Computed values

compound, symmetry, case, method, remark, result, measured
TaCo2, Fd-3m, "Cr_Co, 1 in every 16 substituted", TM, doubtful, total spin moment per cell 4.022 μB; largest on-site spin moment 0.422 μB, -
SnNi2Se3, P-3m1, -, SevenNet-l3i5 (machine-learned potential), -, bulk modulus B0 34 GPa, -
SrAg2Te2 (001), C2/c, film thickness 10.1 Å, HISS, -, computed energy gap 2.64 eV, -
Zr8Cu2GaPd, P422, -, DFT-r2SCAN, -, electronic density of states near the Fermi level (within about 0.4 eV) 1.160 states/eV per atom; enthalpy of mixing ΔH_mix from the I422 end members Zr4CuGa and Zr4CuPd 17.14 meV atom⁻¹, -
beta-Cu3V2O8, -, "F_O (site 1 of 4), 1 in every 16 substituted", DFT-r2SCAN, not the ground state, largest on-site spin moment 0.655 μB, -
Ba2BiTaO6, R-3, -, PBEsol+SOC, -, computed widest band gap in the vicinity of the Fermi level 2.017 eV; computed energy separation between the highest filled and lowest empty states 2.017 eV, "Ba2BiTaO6 (R-3): band gap 3.2 eV (film, 40 nm, optical absorption)"
Pt4NiAg, P4/mmm, -, HSE03, -, electronic density of states near the Fermi level (within about 0.2 eV) 0.470 states/eV per atom; spin polarisation near the Fermi level -25.75 %; largest on-site spin moment 1.279 μB, -
VMoMn2Co12, Imm2, -, DFT-PBEsol, doubtful: two programs disagree under PBEsol, electronic density of states near the Fermi level (within about 0.4 eV) 1.169 states/eV per atom; spin polarisation near the Fermi level -21.79 %; largest on-site spin moment 1.888 μB, -
Ag2CdGeS4, Pmn2_1, "As_S (site 2 of 3), 1 in every 16 substituted", DFT-HSE06, -, substitution energy 1.70 eV, -
RbBrF6, R-3m, -, DFT (LDA), doubtful: it includes the strain energy of another functional's geometry, ΔHf -1.80 eV per atom, -
Ba2MgUO6, Fm-3m, "In_Mg, 1 in every 4 substituted", DSH, -, computed energy separation between the highest filled and lowest empty states 3.593 eV; total spin moment per cell 1 μB; largest on-site spin moment 1.098 μB, -
NiC4N2H8O4, C2/m, "sheet, 1 layer", vdW-DF2, -, largest on-site spin moment 1.558 μB, -